First-principles data

GeMgN2 (R-3m, no. 166) was studied in DFT-PBEsol, where its mean atomic volume equals 9.5 Å^3/atom.

Sr3LaTaAl3O12 (Amm2) (+0.8% uniaxial strain along [100]) was studied in DFT-PBEsol, where its mean atomic volume equals 11.5 Å^3/atom.

Within DFT-r2SCAN, CaO6SrTi2 (Pmm2, no. 25) (-1% (001) biaxial strain) is found to have a mean atomic volume of 11.8 Å^3/atom.

Within DFT-PBE, As4Sn3 (P6_3/m, no. 176) is found to have a mean atomic volume of 33.7 Å^3/atom.

Within optB88-vdW, Co3Ge2SiTi3 (P-6, no. 174) (under 12 GPa pressure) is found to have a mean atomic volume of 12.8 Å^3/atom.

Within MACE-MPA-0 (machine-learned potential), LaNiPS (P4/nmm, no. 129) (remark: doubtful: it relaxed to a cell whose proportions differ from the given one's by over 8%) is found to have a mean atomic volume of 19.3 Å^3/atom.

Within PET-MAD-S 1.6 (machine-learned potential), AgPtRu2 (P3m1, no. 156) (-3% (0001) biaxial strain) is found to have a mean atomic volume of 14.2 Å^3/atom.

Within PET-MAD-S 1.6+D3(BJ) (machine-learned potential), NaBaZrBiO6 (F-43m) (-1.2% biaxial strain in the (001) plane) is found to have a mean atomic volume of 14.1 Å^3/atom.

Within DFT-PBEsol, InAl3O6 (R3) (+2% biaxial strain in the (0001) plane) is found to have a mean atomic volume of 9.7 Å^3/atom.

wurtzite AlN (P63mc) was studied in DFT (LDA), where its mean atomic volume equals 10.3 Å^3/atom. As measured, AlN (P63mc) has a volume of 10.43 Å³/atom (diffraction).

Within SevenNet-l3i5 (machine-learned potential), CN3V4 (P3m1, no. 156) (under 3 GPa pressure) is found to have a mean atomic volume of 10.8 Å^3/atom.

cubic CsF3Pb (Pm-3m, no. 221) was studied in PET-MAD-S 1.6+D3(BJ) (machine-learned potential), where its mean atomic volume equals 22.3 Å^3/atom. As measured, it has a volume of 21.77 Å³/atom (diffraction).

Within PET-OMat-S (machine-learned potential), MnFe7 (P2/m) is found to have a mean atomic volume of 11.3 Å^3/atom.

GeO6Sc2Ti (R3, no. 146) (+1% (0001) biaxial strain) was studied in PET-OMAD-S+D3(BJ) (machine-learned potential), where its mean atomic volume equals 11.5 Å^3/atom.

Within rev-vdW-DF2, CrO6Te (Pmn2_1, no. 31) is found to have a mean atomic volume of 11.4 Å^3/atom.

Within DFT-PBEsol, cubic Laves phase Mn2Zr is found to have a mean atomic volume of 13.9 Å^3/atom.